Computed values

Si3C (Pmn2_1), N substituting for C, 1 in 8 | DFT (PBEsol) | DOS near EF (about ±0.4 eV) 0.170 states/eV per atom
Cs2KScH6 (Fm-3m) | revTPSS (remark: doubtful: it includes the strain energy of another functional's geometry) | enthalpy of formation -0.38 eV atom⁻¹
(001)-oriented TaW2 surface (Fmmm), 13.5 Å film | DFT (PBE) (remark: doubtful: it includes the strain energy of another functional's geometry) | surface energy σ 3.33 J/m²
ZrTi3O8 (Cmmm) | DFT (r2SCAN) | V/N 11.0 Å3/atom
RuNiSi2, (110) film, about 8 Å thick, with V for the outermost Ru | r2SCAN+rVV10 | E_vac − EF 4.53 eV
Ba2CaNBi (P4/mmm) | PBE+D4 | V/N 31.4 Å3/atom
Sc3Ta3Ga2N2 (Amm2) | DFT (PBEsol) | crystallographic density Dx 9.320 g/cm³ | average nearest-neighbor distance 2.281 angstrom | lattice parameter a 8.494 angstrom | b 3.268 angstrom | cell length c 10.85 angstrom | mean bond length at the Ga site for 8-fold coordination 2.756 angstrom
D022 tantalum trialuminide (I4/mmm), Zn substituting for Al (site 1 of 2), 6.67% Zn | DFT (PBEsol) | lattice parameter a 3.825 angstrom | cell length c 8.516 angstrom | ⟨d⟩ from the doped site to its 12 NNs 2.804 angstrom | relative change in mean atomic volume -0.154 %
FeCoB (Ima2), C substituting for B, 12.5% C | DFT (r2SCAN) | DOS near EF (about ±0.4 eV) 0.513 states/eV per atom | spin polarisation of the electronic states near the Fermi level -50.59 % | cell spin magnetic moment 28.71 μB | largest local spin magnetic moment μ_spin 2.433 μB
InGaS2 (P6_3mc), two-dimensional structure, 1 layer | HSE06@PBE | theoretical lowest direct bandgap 2.958 eV
L10 NiFe (P4/mmm), (110) surface, 10.5 Å film | DFT (PBEsol) | surface energy σ 2.75 J/m²
TiCuAl4 (Cmmm), neutral antisite Al on the Cu sublattice, 24-atom cell, from the pure elements | SCAN (remark: doubtful: it includes the strain energy of another functional's geometry) | defect formation enthalpy ΔHf 0.94 eV
(010)-oriented thallium(I) metavanadate surface (Pbcm), 5.5 Å film | DFT (PBEsol) | electron affinity 4.01 eV
(100)-oriented aluminium orthophosphate surface (I-4), 7.6 Å film | DFT (PBEsol) | electron affinity 4.68 eV
(100)-oriented Co6Pd surface (C2/m), 11.7 Å film | PW91 | magnetic moment per atom 1.52 μB/atom
CaMnSi (P4/nmm), (100) surface, 9.8 Å film | DFT (PBE) | E_vac − EF 3.41 eV
In3GaPAs3 (Pm), neutral As vacancy (site 2 of 3), 32-atom cell | DFT (PBE) | mean outward displacement of first-shell atoms from the defect site -0.035 angstrom | largest displacement of a host atom 0.663 angstrom
LiBr (I4/mmm), Te substituting for Br, under +2% of biaxial strain in the (001) plane, 1 in 16 | revPBE (remark: doubtful: it includes the strain energy of another functional's geometry) | substitutional energy 3.16 eV
SnC (I-4m2), neutral C vacancy, under -1.5% of biaxial strain in the (001) plane, 32-atom cell, Sn-rich | DFT (PBEsol) | defect formation enthalpy ΔHf 2.01 eV
(001)-oriented anatase-type zirconium(IV) oxide surface, 8.0 Å film | DFT (PBEsol) | theoretical lowest direct bandgap 3.396 eV [measured: bulk ZrO2 (monoclinic, P21/c): smallest direct gap 5.3 eV (electron energy loss spectroscopy)]
(010)-oriented InGa2P2As surface (Imm2), 4.0 Å film | DFT (PBEsol) | electron affinity 3.77 eV
nickel diarsenide, thin (111)-oriented layer, about 10 Å thick | DFT-LDA | DOS near EF (about ±0.2 eV) 0.390 states/eV per atom
(0001)-oriented eta-TiNi3 surface, 10.4 Å film | EAM (force field) | surface energy σ 1.73 J/m²
LiMoC2 (R-3m), W substituting for Mo, 1 in 7 | DFT (PBEsol) | substitutional energy -0.15 eV
(010)-oriented lithium metahafnate surface (C2/c), 4.5 Å film | rSCAN (remark: doubtful: it includes the strain energy of another functional's geometry) | surface energy σ 3.12 J/m²
K2PtCl6-type Rb2WCl6 | DFT (PBE) | DOS near EF (about ±0.2 eV) 1.159 states/eV per atom
(10-10)-oriented RhCo2 surface (P-3m1), 11.3 Å film | DFT (PBE) | E_vac − EF 4.63 eV
KYS2 (R-3m), As substituting for S, 7.14% As | DFT (PBE) | lattice parameter a 4.070 angstrom | cell length c 22.16 angstrom | ⟨d⟩ from the doped site to its 3 NNs 2.897 angstrom | relative change in mean atomic volume 1.233 %
fluorite-type cobalt disilicide, As substituting for Si, 1 in 16 | DFT (r2SCAN) | substitutional energy 0.72 eV
CdMgCl4 (C2/m), two-dimensional structure, 1 layer | PBE0 | VBM depth below vacuum 9.27 eV
alpha-tin(II) oxide, neutral Li in an interstitial position, under -0.75% of biaxial strain in the (001) plane, 32-atom cell | DFT (r2SCAN) | DOS near EF (about ±0.4 eV) 0.064 states/eV per atom
(010)-oriented Ga2Al2P3As surface (Cm), 5.9 Å film | RPBE | theoretical band-gap energy 1.15 eV